Computed values

Formula & Symmetry & Case & Functional & Remark & Result & experiment \\
\hline
C5H8F4N2O & C2/c & - & HSE06+D3(BJ) & - & theoretical minimum direct energy gap 6.439 eV & - \\
AuCuIn2Sb4 & P3m1 & - & PET-MAD-S 1.6 (machine-learned potential) & - & ΔHf 0.02 eV atom⁻¹ & - \\
Al2Ca3P4 & C2/c & - & DFT (PBEsol) & - & V/N 21.7 Å^3/atom & - \\
Ni4Pd3Pt & I4/mmm & (001) biaxial strain, ε = +3% & EAM (force field) & - & V/N 13.1 Å^3/atom & - \\
Ru5NiMoTi & Pmm2 & - & DFT (PBEsol) & - & V/N 13.5 Å^3/atom & - \\
Ga2MnBa2O6 & R-3m & 5 GPa & hybrid DFT (HSE06) & - & largest atomic spin magnetic moment 3.073 Bohr magnetons & - \\
Ga2In3SbAs4 & Cm & - & DFT (r2SCAN) & - & avg. NN distance at the Sb site (4 neighbors) 2.742 Å & - \\
V2Co2Hf3Si5 & Pmm2 & - & DFT (PBEsol) & - & ΔHf -0.30 eV atom⁻¹ & - \\
nickel(IV) oxide (NiO2) & I41/amd & - & DFT (LDA) & doubtful: it includes the strain energy of another functional's geometry & relative energy E_rel (reference: P-3m1 structure) 173.3 meV atom⁻¹ & - \\
Sc2MgO & R-3m & - & SevenNet-l3i5 (machine-learned potential) & - & G_Hill 47.63 GPa; VRH Young's modulus 125.5 GPa; second-order elastic constant C11 201.1 GPa; second-order elastic constant C12 109.3 GPa; second-order elastic constant C13 54.54 GPa; second-order elastic constant C33 200.8 GPa & - \\
Ag5Y2Si2 & P4/mmm & fixed Y2Pd5Si2 cell & DFT (r2SCAN) & - & electronic density of states near the Fermi level (within about 0.2 eV) 0.470 states/eV per atom & - \\
GaMo4C2P & P-6m2 & - & SCAN & doubtful: it includes the strain energy of another functional's geometry & ΔHf -0.14 eV atom⁻¹ & - \\
C10H4Cl2N2S & P-1 & 6 GPa & HSE06+D3 & - & longest H bond length in the first coordination shell 1.080 Å; volume change -22.40 % & - \\
Rh2Mo2WNb & Imm2 & - & DFT (PBEsol) & - & electronic density of states near the Fermi level (within about 0.2 eV) 0.881 states/eV per atom & - \\
MoWO6 & - & 2D sheet, isotropic in-plane strain of +1.6% & hybrid DFT (HSE06) & - & theoretical minimum direct energy gap 4.088 eV; harmonic mean of the directional hole effective masses 1.148 m_0; strain energy 4.651 meV atom⁻¹; average in-plane stress (tensile positive) 2.879 N/m & - \\
Zn5In2S8 & I-4m2 & - & PBEsol0 & - & theoretical band gap 3.18 eV & Zn5In2S8 (hexagonal): band gap = 2.84 eV \\
AuCu5Co4Hf6 & Amm2 & 4 GPa & OFR2 & - & electronic density of states near the Fermi level (within about 0.4 eV) 0.703 states/eV per atom & - \\
1T-titanium(IV) selenide & P-3m1 & uniaxial [11-20] strain of +0.75% & HSE06+D3(BJ) & - & electronic density of states near the Fermi level (within about 0.2 eV) 0.074 states/eV per atom & - \\
BiZnIn & Cm & - & PET-OMAD-S (machine-learned potential) & - & ΔHf 0.10 eV atom⁻¹ & - \\
HgCdO2 & I-42d & - & DFT (PBEsol) & - & V/N 17.0 Å^3/atom & HgCdO2 (C2/m): volume = 15.04 Å³/atom (diffraction) \\
FeNaO3 & R-3 & - & MACE-MPA-0+D3(BJ) (machine-learned potential) & - & V/N 11.7 Å^3/atom & - \\
MgNa2I4 & Cmmm & - & hybrid DFT (HSE06) & - & theoretical band gap 4.43 eV & - \\
Ir3RuO8 & Immm & (100) biaxial strain, ε = -2% & DFT (PBEsol) & - & electronic density of states near the Fermi level (within about 0.4 eV) 0.450 states/eV per atom; strain energy 13.29 meV atom⁻¹; ⟨σ∥⟩ (tension positive) -10.17 GPa & - \\
GaMnHfC & P-6m2 & - & MACE-MPA-0 (machine-learned potential) & - & bulk modulus B 118 GPa & - \\